First-principles data

Calculations on CuNiCo4 [Cm] with MACE-MPA-0 (machine-learned potential) yield a volume per atom of 11.1 Å^3/atom.
With PBEsol, we obtain for ThNiIn [P-62m] a volume per atom of 20.8 Å^3/atom.
With PBE+D3(BJ), we obtain for LaAsI6 [R3] a volume per atom of 40.9 Å^3/atom.
Calculations on TiGeSi [C2/c] with PBEsol yield a volume per atom of 14.6 Å^3/atom.
Calculations on ordered Si1.5Ge1.5N4 [R-3m] with LDA yield a volume per atom of 8.9 Å^3/atom.
With rev-vdW-DF2, we obtain for orthorhombic SnSe [Pnma] a volume per atom of 27.4 Å^3/atom. Experimentally, SnSe (Fm-3m) has a volume of 27.27 Å³/atom (diffraction).
With PET-MAD-S 1.6 (machine-learned potential), we obtain for InGaP2 [Cm] a volume per atom of 22.9 Å^3/atom.
With PBEsol, we obtain for Fe3Mn [Cmmm] a volume per atom of 10.9 Å^3/atom.
Calculations on GaMgN [P4/nmm] with PET-OMat-S (machine-learned potential) yield a volume per atom of 13.0 Å^3/atom.
With PBEsol, we obtain for LaNbO4 [I41/a] a volume per atom of 13.8 Å^3/atom. As measured, LaNbO4 (C2/c) has a volume of 13.95 Å³/atom (diffraction).
With Stillinger-Weber (force field), we obtain for ordered Zn0.5Hg0.5S [Cm] a volume per atom of 22.3 Å^3/atom.
Calculations on RuMo [Pm-3m] with MACE-MPA-0 (machine-learned potential) yield a volume per atom of 15.0 Å^3/atom.